chalcopyrite AgAlS2 in I-42d, +2.4% biaxial strain in the (001) plane, other dimensions held
functional: r²SCAN
mean nearest-neighbor separation: 2.367 Å
minimum first-shell distance around Ag: 2.624 Å
maximum first-shell bond length around silver: 2.624 Å

LaRh2Pd4 in I4/mmm
functional: r2SCAN+SOC
average volume per atom: 17.1 A^3/atom

RhNiAs in F-43m
functional: AM05
E_form: -0.33 eV per atom

zirconium ditelluride (ZrTe2) in R-3m, +2.4% strain applied along the [11-20] axis
functional: r2SCAN+D3(BJ)
remark: without LO-TO splitting
highest-frequency Γ mode without LO–TO splitting: 211 cm^-1

Ru2CuAl3 in Cmmm
functional: HSE06
remark: without LO-TO splitting
highest-frequency Γ mode without LO–TO splitting: 392 cm^-1

RbLaSTe in R3m
functional: r²SCAN
ρ: 4.464 g/cc
mean nearest-neighbor separation: 3.153 Å
cell parameter a: 4.506 Å
unit-cell edge length c: 24.37 Å
⟨dNN⟩ (Rb site, 6-fold coordination): 3.548 Å

Ba2CuAu in P6_3/mmc, +1.5% strain applied along the [1-100] axis
functional: CHGNet 0.3.0 (machine-learned potential)
average volume per atom: 38.6 A^3/atom

CH3Cl in Cmc21, at 6 GPa
functional: revM11
calculated band gap: 12.82 eV

MgGeS2 in P6_3mc, same cell size and shape as MgSnS2
functional: SCAN+rVV10
calculated smallest direct gap: 2.146 eV

barium zincate (BaZnO2) in R-3m, external pressure of 2 GPa
functional: r²SCAN
average volume per atom: 21.4 A^3/atom
lab value: BaZnO2 (P3121) at ambient pressure: volume 16.84 Å³/atom (diffraction)

TlZnRhI6 in P312
functional: revPBE0
calculated band gap: 2.88 eV

Cu2GaBS4 in I-4
functional: HSE06
calculated band gap: 3.10 eV

Cs2RbKF4 in P2/m, same cell size and shape as Cs2RbTlF4
functional: PET-MAD-S 1.6+D3(BJ) (machine-learned potential)
lowest optical phonon frequency at Γ (imaginary shown as negative): 43.26 cm^-1

LaLu3S4TeSe in P1
functional: HSE06
average volume per atom: 29.1 A^3/atom

BaSrHgAs2 in Cmc21, on the lattice of BaSrHgP2
functional: r2SCAN0+SOC
calculated band gap: 1.51 eV

Cd3HgSeTe3 in Amm2
functional: r²SCAN
ρ: 7.501 g/cc
mean nearest-neighbor separation: 2.804 Å
cell parameter a: 4.254 Å
cell length b: 11.81 Å
unit-cell edge length c: 8.805 Å
mean first-shell distance at the Cd site: 2.997 Å

CaLa2Ir in R3m
functional: GGA-PBEsol
B0: 26 GPa

CaSrAu4 in C2/m
functional: HSE06
average volume per atom: 24.5 A^3/atom

IrSiGe in Pmn21
functional: HSE12
average volume per atom: 16.0 A^3/atom

strontium trisulfide (SrS3) in P-42_1m
functional: GGA-PBEsol
C13: 21.45 GPa
C33: 80.96 GPa
C44: 28.97 GPa
polycrystalline Poisson's ratio ν (Hill average): 0.234
longitudinal sound velocity vl (polycrystalline): 4.879 km s⁻¹
polycrystalline transverse sound velocity: 2.877 km s⁻¹

YBiO2Se in Cmcm
functional: mBEEF
electron effective mass m*: 0.65 m₀

WPd4 in I4/mmm
functional: HSE06
C44: 99.93 GPa
polycrystalline Poisson's ratio ν (Hill average): 0.324
longitudinal sound velocity vl (polycrystalline): 4.786 km s⁻¹
polycrystalline transverse sound velocity: 2.442 km s⁻¹
elastic Debye temperature θD: 330.6 K

W5Fe in P4/mmm
functional: GGA-PBEsol
B0: 301 GPa

Ge2PtS6 in C2/m
functional: rev-vdW-DF2
remark: doubtful: it includes the strain energy of another functional's geometry
E_form: -0.44 eV per atom